First-principles data

FeIr8 in I4/mmm
functional: vdW-DF-cx
net magnetic moment μ: 0.2 μB per atom

BaZnO₂ (barium zincate) in P3₁21, +2% axial strain in the [0001] direction
functional: DFT-r2SCAN
hole effective mass (harmonic mean over directions): 1.917 mₑ
σ_uniaxial (tensile > 0): 1.722 GPa

Mg4ZrAg5 in P4/mmm, -0.5% biaxial strain in the (110) plane
functional: SevenNet-0 (machine-learned potential)
E_strain: 0.236 meV atom⁻¹
⟨σ∥⟩ (tension positive): -0.402 GPa

MgTiO3 in I4/m
functional: DFT-r2SCAN
volume per atom: 13 Å³ per atom
expt.: MgTiO3 (R-3): volume 10.26 Å³/atom (diffraction)